Simulation summary

rhombohedral Cs4Au7Sn2 (space group R-3m); r2SCAN; cell volume per atom 31.6 Å³ per atom [measured: volume = 30.41 Å³/atom (diffraction)]
trigonal Cs2Ag3Cl (space group P-3m1), wavelength: 633, thickness: 10; r2SCAN, from the optical spectrum; intraband plasma frequency 4.33 eV
β-Li3Sb; r2SCAN; electron DOS mass 0.81 mₑ; lightest principal electron mass 0.36 mₑ; maximum directional electron effective mass 0.36 mₑ; splitting between the lowest and next conduction bands at the conduction band minimum 2.33 eV; DOS effective mass m_d* for holes 2.78 mₑ; minimum eigenvalue of the hole effective-mass tensor 0.36 mₑ
LiIrGa (space group P63/mmc); r2SCAN; hyperbolic bandwidth 0.00 eV; CIE 1976 a,b chroma 8; L* colour parameter 80; a* 0.00; b* component in CIE L*a*b* color space 8; minimum ħω_p over polarizations 5.19 eV